Simulation summary

Crystal, Symmetry, Case, experiment, Theory, Remark, Volume [Å³ per atom]
Au6InSn, Cmmm, -, -, LDA, -, 18.0
C16H11ClO, P1, under biaxial strain of +0.5% in the (001) plane, "unstrained C16H11ClO (P1): volume = 10.22 Å³/atom (100 K, diffraction)", rVV10, -, 10.0
Ga6AuSr, P4/mmm, -, -, r²SCAN, -, 20.2
Ag3BiSe4, Fmm2, -, -, r²SCAN, -, 28.3
CsClF6, R-3m, -, -, AM05, -, 18.3
Sc3YN2, P63/mmc, -1.2% biaxial strain in the (0001) plane, -, PET-MAD-S 1.6 (machine-learned potential), -, 16.4
ZnSiO3 (zinc metasilicate), R3c, -, ZnSiO3 (C2/c): volume = 11.05 Å³/atom (diffraction), PBEsol, -, 8.4
AlCdCuSe3, Cm, -, -, SevenNet-l3i5 (machine-learned potential), -, 24.6
Cd5SeTe4, I-4m2, -, -, CAM-B3LYP, -, 34.0
PtCo4Ir2GeSi4, I4mm, -, -, PBEsol, -, 11.9
Ga8AuAg3Ti4, I4/mmm, -, -, PBEsol, -, 15.6
CoCu2Al4, C2/m, +2% biaxial strain in the (001) plane, -, PBEsol, -, 13.4
double perovskite strontium copper tungstate, -, under biaxial strain of +0.75% in the (100) plane, unstrained Sr2CuWO6 (I4/m): volume = 12.32 Å³/atom (diffraction), PBEsol, -, 12.4
IrTa7, Im-3m, -, -, r²SCAN, -, 17.3
C6H8N2O2, P21/c, at 3 GPa, "C6H8N2O2 (P21/c) at ambient pressure: volume = 8.64 Å³/atom (173 K, diffraction)", PET-OMat-S+D3(BJ) (machine-learned potential), -, 7.5
FeCs3Se4, I4/mmm, -, -, r²SCAN, not the ground state; doubtful: the cell isn't fully relaxed, 40.6